Calculated properties

DFT (PBEsol) gives MnFe₆Co (P4/mmm, no. 123) ((001)-plane biaxial strain: -1.5%, cell clamped out of plane) a calculated VBM–CBM gap of 0.00 eV.
r2SCAN meta-GGA gives ordered PbHf₀.₅Ti₀.₅O₃ (Fm3̄m, no. 225) (uniaxial strain ∥ [110]: -1.2%) a calculated VBM–CBM gap of 2.80 eV.
HSE06@PBE predicts that Na3AsS4 (I-43m) (on the lattice of Na3SbS4) has a calculated VBM–CBM gap of 2.80 eV.
r2SCAN+D3(BJ) predicts that silver(I) chloride (P6₃/mmc, no. 194) has a calculated VBM–CBM gap of 1.74 eV. As measured, AgCl (Fm-3m) has a band gap of 3.25 eV (indirect).
DFT (PBEsol) gives ordered CsO₃Br₀.₅Cl₀.₅ (Cm, no. 8) a calculated VBM–CBM gap of 4.03 eV.
HSE06@PBE gives ordered NaTa₀.₅Nb₀.₅O₃ (R3̄, no. 148) (uniaxial strain ∥ [0001]: -1%) a calculated VBM–CBM gap of 4.11 eV.
HSE06 hybrid DFT predicts that SnSb₂O₆ (R3, no. 146) has a calculated VBM–CBM gap of 2.35 eV.
DFT (PBEsol) gives Cd6Se3TeS2 (P2) (remark: doubtful: the gap is so narrow that the bands may be crossed or inverted) a calculated VBM–CBM gap of 0.03 eV.
r2SCAN+D4 predicts that Hg5S4Se (R3m) has a calculated VBM–CBM gap of 0.00 eV.
HSEsol predicts that Na3Cu5O4 (Cm) (-2.4% biaxial strain in the (001) plane, other dimensions held) has a calculated VBM–CBM gap of 2.30 eV.
DFT (PBEsol) predicts that Li₅AgO₂S (P4/mmm, no. 123) (uniaxial strain ∥ [100]: -0.75%) has a calculated VBM–CBM gap of 2.47 eV.
HSEsol gives ScGaAl2N4 (Pm) a calculated VBM–CBM gap of 4.48 eV.
TPSS predicts that ordered Na₃.₅Li₀.₅B₂O₅ (P1, no. 1) ((001) biaxial strain, ε = +1%) has a calculated VBM–CBM gap of 4.02 eV.
optB88-vdW predicts that Al₃B₅P₈ (Pmm2, no. 25) has a calculated VBM–CBM gap of 0.76 eV.
r2SCAN meta-GGA predicts that TaNbO₅ (Pm, no. 6) has a calculated VBM–CBM gap of 2.21 eV.
HSE06 hybrid DFT predicts that Al₃P₂As (P3m1, no. 156) has a calculated VBM–CBM gap of 2.07 eV.
HSE06@PBE predicts that ordered Sn₀.₅Si₀.₅O₂ (C222₁, no. 20) has a calculated VBM–CBM gap of 4.73 eV.
r2SCAN meta-GGA predicts that ZnSiS₃ (Cc, no. 9) (uniaxial strain ∥ [001]: +3%) has a calculated VBM–CBM gap of 2.83 eV.
LAK gives a sheet of cadmium(II) chloride (biaxially strained in plane by -0.8%) a calculated VBM–CBM gap of 4.79 eV.
RPBE gives B2 ScAg (Pm-3m) a calculated VBM–CBM gap of 0.00 eV.
DFT (PBEsol) predicts that ordered Mg₀.₂₅Cd₀.₅Zn₀.₂₅O (Pm, no. 6) ((100) biaxial strain, ε = +1.6%) has a calculated VBM–CBM gap of 0.54 eV.
r2SCAN meta-GGA gives hafnium mononitride (P6₃mc, no. 186) a calculated VBM–CBM gap of 0.00 eV. Experiment gives HfN (Fm-3m) a band gap of 0 eV (a metal, no gap).
GW (G₀W₀@LDA) gives BaBrI (F4̄3m, no. 216) a calculated VBM–CBM gap of 5.90 eV. Experimentally, BaBrI (Pnma) has a band gap of 5.58 eV (measured exciton peak).
r2SCAN meta-GGA gives B4NP3 (R3m) a calculated VBM–CBM gap of 1.11 eV.
GW (G₀W₀@PBE) gives Sc2BN3 (Immm) a calculated VBM–CBM gap of 1.13 eV.
PBEsol0 gives WZ gallium(III) arsenide ((0001)-plane biaxial strain: +2.4%, cell clamped out of plane) a calculated VBM–CBM gap of 1.32 eV. In the lab, unstrained GaAs (cubic, F-43m) shows a band gap of 1.42 eV (direct).
SCAN gives In₂GaAsSb₂ (Imm2, no. 44) (uniaxial strain ∥ [010]: +2.25%) a calculated VBM–CBM gap of 0.00 eV.
WC predicts that ordered AlP₀.₄As₀.₆ (R3m, no. 160) has a calculated VBM–CBM gap of 1.20 eV.
HSE03 predicts that Co₃Cu₃Cd₂N₂ (P4̄m2, no. 115) ((001) biaxial strain, ε = +0.8%) has a calculated VBM–CBM gap of 0.00 eV.
DFT-LDA predicts that In₃P₂As (P3m1, no. 156) ((0001) biaxial strain, ε = -2%) (remark: doubtful: the gap is so narrow that the bands may be crossed or inverted) has a calculated VBM–CBM gap of 0.10 eV.
PBE0 gives chalcopyrite ZnSnAs2 (I-42d) a calculated VBM–CBM gap of 1.25 eV. In experiments on it, the band gap is 0.7 eV.
BLYP predicts that Ba2ZnTeO6 (Fm-3m) (-1% biaxial strain in the (001) plane) has a calculated VBM–CBM gap of 0.73 eV. Experimentally, unstrained Ba2ZnTeO6 (12-layer polytype, R-3m) has a band gap of 3.52 eV (powder, UV-visible absorption).